First-principles data

PBE run on Bi₂Ca₄O (I4/mmm) (remark: without LO-TO splitting) finished: top optical phonon = 296 cm⁻¹
SCAN run on CsCl-type AlRu, at 2 GPa (remark: without LO-TO splitting) finished: top optical phonon = 343 cm⁻¹
PET-OMat-S (machine-learned potential) run on SnZnAu₂S₄ (I-42m) (remark: without LO-TO splitting) finished: top optical phonon = 288 cm⁻¹
PBEsol run on 2H-NbLiS₂, -1.2% uniaxial strain along [11-20] (remark: without LO-TO splitting) finished: top optical phonon = 471 cm⁻¹
PET-OMat-S (machine-learned potential) run on Al₂PtCo (P4/mmm) (remark: without LO-TO splitting) finished: top optical phonon = 405 cm⁻¹
PET-OMAD-S (machine-learned potential) run on hexagonal close-packed Re, -0.75% biaxial strain in the (0001) plane (remark: without LO-TO splitting) finished: top optical phonon = 145 cm⁻¹
GFN1-xTB (tight binding) run on AlGaInP₃ (P3m1) (remark: without LO-TO splitting) finished: top optical phonon = 379 cm⁻¹
PBEsol run on t-ZrO₂, +1% uniaxial strain along [100] (remark: without LO-TO splitting) finished: top optical phonon = 640 cm⁻¹ [observed: unstrained ZrO2 (tetragonal, P42/nmc): highest zone-centre phonon 648 cm⁻¹ (powder, Raman spectroscopy)]
GFN1-xTB (tight binding) run on Ga₂PAs (P3m1), at 1.5 GPa (remark: without LO-TO splitting) finished: top optical phonon = 313 cm⁻¹
PBEsol run on CdSbS₂Br (C2/m), +3% uniaxial strain along [100], other dimensions held (remark: without LO-TO splitting) finished: top optical phonon = 312 cm⁻¹
PBE+D3(BJ) run on SnPbO₂ (P4mm), -1% uniaxial strain along [001] (remark: without LO-TO splitting) finished: top optical phonon = 428 cm⁻¹
revPBE run on CsSnI2Br (P4/mmm), +2.4% biaxial strain in the (001) plane (remark: without LO-TO splitting) finished: top optical phonon = 38 cm⁻¹